First-principles data

VBr2I (Ama2), spins parallel
functional: DFT-LDA
largest spin moment on one atom: 1.614 μB

C14H10Br4FeS9 (No. 2)
functional: BEEF-vdW
largest spin moment on one atom: 3.681 μB

CrPSiO (No. 26), udud magnetic order
functional: DFT (PBEsol)
largest spin moment on one atom: 3.544 μB

VMnInF6 (No. 149), uniaxially strained by -3.6% along [11-20]
functional: PBEsol+U
largest spin moment on one atom: 4.677 μB

AlRuSr2O6 (No. 225)
functional: hybrid DFT (HSE06)
remark: not the ground state
largest spin moment on one atom: 2.072 μB

Pr2Zr2O5S2 (I4/mmm), at 7.5 GPa
functional: DFT (r2SCAN)
remark: doubtful: the cell isn't fully relaxed
largest spin moment on one atom: 1.860 μB

2H delafossite CrCuO2
functional: DFT (PBEsol)
largest spin moment on one atom: 2.817 μB
magnetocrystalline anisotropy (positive for an easy axis): 0.008 meV/atom
magnetocrystalline anisotropy per volume (positive for an easy axis): 0.124 MJ/m³
orbital moment of the most magnetic element: -0.030 μB
measured: CrCuO2 (R-3m): ordered moment = 2.8 μB (single crystal, for Cr, 5 K, neutron diffraction)

Mn6Te5S (No. 146), uniaxially strained by +1.6% along [11-20]
functional: r2SCAN+rVV10
largest spin moment on one atom: 4.440 μB

Ni4P2O9 (No. 62)
functional: r2SCAN+rVV10
largest spin moment on one atom: 1.690 μB

VMgO3 (No. 63), +1.6% biaxial strain parallel to (100)
functional: CAM-B3LYP
largest spin moment on one atom: 1.009 μB

NiLaO6Cl (No. 149)
functional: BLYP
remark: not the ground state
largest spin moment on one atom: 0.000 μB

MnCr3Se8 (No. 166)
functional: hybrid DFT (HSE06)
largest spin moment on one atom: 3.646 μB

Sr2CoN2O8 (C2/m), at 8 GPa
functional: HLE16
largest spin moment on one atom: 2.521 μB

Co2GdGe2 (No. 139), shear strain of +1.5% between the [001] and [100] directions
functional: DFT (r2SCAN)
remark: doubtful: the result may have an error that comes from the set-up or the analysis
largest spin moment on one atom: 7.157 μB

CaSc2FeSe6 (R-3)
functional: hybrid DFT (HSE06)
largest spin moment on one atom: 3.839 μB

Fe2Te3 (No. 148)
functional: PBEsol+SOC
largest spin moment on one atom: 2.082 μB
largest orbital moment on one atom, in size: 0.088 μB

CoFeCl3I (No. 1), using the CuCoCl3I cell parameters
functional: hybrid DFT (HSE06)
largest spin moment on one atom: 3.579 μB

NiCr3Na4O8 (No. 10)
functional: PBE+U
largest spin moment on one atom: 2.960 μB

Cu4O3 (No. 141), uniaxially strained by +0.75% along [100]
functional: hybrid DFT (HSE06)
largest spin moment on one atom: 0.725 μB
measured: Cu4O3 (I41/amd): ordered moment = 0.46 μB (for Cu, on Cu²⁺, the only magnetic site, by neutron diffraction, on a natural single crystal)

FeLiCsS2 (No. 67), ++− spin pattern
functional: WC
largest spin moment on one atom: 2.905 μB
energy relative to the parallel start: 18.49 meV per Fe atom

Ag3VF7 (Cm), on the lattice of Ag3MnF7
functional: MS-PBEl
largest spin moment on one atom: 1.084 μB

Ta2VO6 (P42/mnm), +3% biaxial strain in the (001) plane, other dimensions held
functional: hybrid DFT (HSE06)
remark: not the ground state
largest spin moment on one atom: 2.201 μB
median energy of the optical transitions: 6.578 eV

VBaI4 (No. 10), ++− spin pattern
functional: HSE06+D3(BJ)
largest spin moment on one atom: 2.689 μB
energy relative to the parallel start: -0.333 meV per V atom

Ba2WCuO6 (I4/mmm), -1% biaxial strain in the (001) plane
functional: hybrid DFT (HSE06)
largest spin moment on one atom: 0.766 μB

Pb2FeTaO6 (Pmm2)
functional: SCAN+rVV10
remark: not the ground state
largest spin moment on one atom: 4.130 μB
measured: Pb2FeTaO6 (alloy, R3m): ordered moment = 3.08 μB (for Fe, 10 K, neutron powder diffraction)

Na2MnF6 (P-31m), spins alternating (10-10) planes
functional: DFT-LDA
largest spin moment on one atom: 2.817 μB

hexagonal Gd2O3, +0.5% biaxial strain parallel to (10-10)
functional: DFT (r2SCAN)
largest spin moment on one atom: 6.752 μB
energy relative to the unstrained cell: 0.207 meV/atom
mean in-plane stress, positive in tension: 0.692 GPa

CrCoLa2O6 (No. 148)
functional: hybrid DFT (HSE06)
largest spin moment on one atom: 2.401 μB

H2Mn2O3 (No. 164)
functional: rev-vdW-DF2+SOC
remark: not the ground state
largest spin moment on one atom: 4.472 μB
largest orbital moment on one atom, in size: 0.001 μB

FeCsF6 (No. 166)
functional: PBE0
largest spin moment on one atom: 2.509 μB

CrGeO3 (Pmma), spins alternating (100) planes
functional: DFT-LDA
largest spin moment on one atom: 3.010 μB
energy relative to the ferromagnetic start: -39.05 meV per Cr atom

CdMoF6 (R-3), -1.6% biaxial strain in the (0001) plane
functional: WC
largest spin moment on one atom: 1.545 μB
energy relative to the unstrained cell: 0.663 meV/atom
mean in-plane stress, positive in tension: -0.499 GPa